First-principles data

We ran r2SCAN on tetragonal BaLaOF3 (#129) and found that its bulk modulus B is 86 GPa.
When a (10-12)-oriented surface of hexagonal Sc2B2Se (#187) is calculated with r2SCAN, the surface energy γ is 1.26 J/m^2.
When rhombohedral Pd3Sb2Te2 (#166) is calculated with rev-vdW-DF2, the cell volume per atom is 23.4 Å3/atom.
When PbAuF5 (C2/c) is calculated with HSE06, the HSE06 hole DOS mass is 3.38 m_0, the conduction-band DOS effective mass from HSE06 is 1.89 m_0, the valence-band Nv*K* at the HSE06 level is 2.1, the mh* in the lightest direction (HSE06) is 0.88 m_0, the largest eigenvalue of the HSE06 hole effective mass tensor is 7.11 m_0 and the HSE06 minimum direct VB1–VB2 splitting near the VBM is 1.24 eV.
When Hg2Ni3TeO8 (P4332) (temperature: 300, mass of: Hg, mass: 112.4) is calculated with Boltzmann equation in PET-OMat, on a structure that the potential relaxed and DFT didn't, with Hg's mass set to 112.4 (remark: without scattering by spins), the κph,b (300 K, BTE with an ML potential, modified mass for one atomic species) is 1.30 W/m-K and the c-axis κL at room temperature (MLIP, phonon BTE, one element's mass modified) is 1.30 W/m-K.
When hexagonal MgHf2N3 (#194) is calculated with r2SCAN, the bandwidth of hyperbolic dispersion is 0.20 eV, the CIELAB chroma C*ab is 17, the L* value is 43, the CIELAB a* is 8, the yellowness (b*) is -15 and the smallest eigenvalue of the plasma frequency tensor is 2.56 eV.
We ran r²SCAN+rVV10 on monoclinic Hg2AsP3 (#4) and found that its bulk modulus B is 61 GPa.
We ran r²SCAN+rVV10 on a (312)-oriented surface of orthorhombic Ac2BiO2 (#64) and found that its ionization energy is 3.12 eV.
We ran r²SCAN+U on rhombohedral Ni2Pd3O8 (#166) and found that its ρ_calc is 6.15 g cm⁻³ and its energy above the convex hull of competing phases is 26 meV per atom.
We ran r2SCAN on a (331)-oriented surface of cubic ScTiRuRh (#216) and found that its surface energy γ is 2.35 J/m^2.
When rhombohedral ZnInPS (#160) is calculated with Boltzmann equation in r²SCAN, the r2SCAN BTE coherent share of κ_lat at room temperature is 0.54 %, the lattice thermal conductivity anisotropy ratio κ_max/κ_min at room temperature (BTE, r2SCAN) is 1.22, the lowest directional κL at room temperature (r2SCAN, phonon BTE) is 12.39 W/m-K, the mean relative spectral width of the phonon modes at room temperature from Boltzmann transport theory at the r²SCAN level is 2.01 %, the average κL at room temperature (BTE, r2SCAN) is 13.32 W/m-K and the direction-averaged κL (r2SCAN, 300 K, 20 nm grains) is 2.61 W/m-K.
When orthorhombic FePt2TaO8 (#71) is calculated with r²SCAN+U, the ρ_calc is 9.45 g cm⁻³ and the energy above the convex hull of competing phases is 23 meV per atom.
We ran HSE06 on tetragonal cadmium diphosphide (#98) and found that its calculated minimum direct band gap is 2.16 eV. As measured, CdP2 (P43212) has a band gap of 2.06 eV (single crystal, 300 K).
We ran r²SCAN+rVV10 on tetragonal RbKNaAlH2F4 (#131) and found that its cell volume per atom is 13.4 Å3/atom.
We ran r2SCAN on orthorhombic magnesium germanium nitride (#26) and found that its cell volume per atom is 11.7 Å3/atom.
We ran PBEsol on cubic Ba2CeTiO6 (#225) and found that its ΔEf is -3.20 eV atom⁻¹.
When orthorhombic ZnBe2Te3 (#44) is calculated with r2SCAN, the magnetic moment per atom is 0.00 μ_B/atom.
When orthorhombic SnGeSi2 (#24) is calculated with r2SCAN, the cell volume per atom is 24.0 Å3/atom.
We ran Boltzmann equation in r²SCAN, with Be's mass set to 35 on monoclinic BeAs2 (#15) (temperature: 300, mass of: Be, mass: 35.0) and found that its average lattice thermal conductivity at room temperature (BTE, r2SCAN) with the atomic mass of one element changed is 30.25 W/m-K, its lattice thermal conductivity along the most conductive direction at room temperature (BTE, r2SCAN, atomic mass of one element changed) is 32.95 W/m-K, its lattice thermal conductivity along the least conductive direction at room temperature (BTE, r2SCAN, one element's atomic mass modified) is 27.18 W/m-K, its lattice thermal conductivity anisotropy κ_max/κ_min at room temperature with one element's mass changed (BTE, r2SCAN) is 1.21, its orientationally averaged lattice thermal conductivity κl at room temperature with monoisotopic elements and mass substitution on one species (Peierls–Boltzmann equation, r2SCAN) is 30.25 W/m-K and its average phonon linewidth-to-frequency ratio at room temperature from the r2SCAN Boltzmann transport equation with the mass of one element modified is 0.30 %.
We ran r²SCAN with the gap of HSE06, with independent particles on clausthalite (lead selenide) and found that its extinction coefficient k of the film at 365 nm is 4.44 and its real part of the film's complex refractive index at 365 nm is 2.93.
We ran HSE06 on Mg2Al3O6 (I-43m) and found that its calculated band gap Eg is 2.74 eV.
We ran r²SCAN, from the optical spectrum on Hg2TeF5 (C2) (wavelength: 326, thickness: 10) and found that its Drude plasma frequency is 3.06 eV.
When monoclinic TiTaO4 (#14) is calculated with r²SCAN+U, the elastic shear modulus is 106 GPa and the E-modulus is 275 GPa.
We ran r2SCAN on hexagonal tricopper antimonide (#194) and found that its elastic shear modulus is 17 GPa and its E-modulus is 50 GPa.
We ran r2SCAN on orthorhombic La3CuO (#62) and found that its ΔEf is -1.28 eV atom⁻¹.
We ran r2SCAN on NdTiNbO6 (P3) and found that its ρ_calc is 5.32 g cm⁻³ and its energy above the convex hull of competing phases is 39 meV per atom.
We ran r²SCAN+rVV10 on Na3TaO4 (P2/c) and found that its cell volume per atom is 11.9 Å3/atom.
When monoclinic HfSnO4 (#13) is calculated with DD-RSH-CAM with spin-orbit coupling, the calculated bandgap difference (lowest direct − fundamental, DD-RSH-CAM) is 0.04 eV.
When a (20-1)-oriented surface of beta-lutetium pyrosilicate is calculated with r2SCAN, the surface energy γ is 1.30 J/m^2.
When orthorhombic RhIr2Sn3 (#38) is calculated with r2SCAN, the cell volume per atom is 19.7 Å3/atom.
We ran HSE06 on orthorhombic K2AgAlAs2 (#64) and found that its ΔEf is -0.53 eV atom⁻¹.
When orthorhombic CuInSeS (#25) is calculated with r2SCAN, the elastic shear modulus is 25 GPa and the E-modulus is 67 GPa.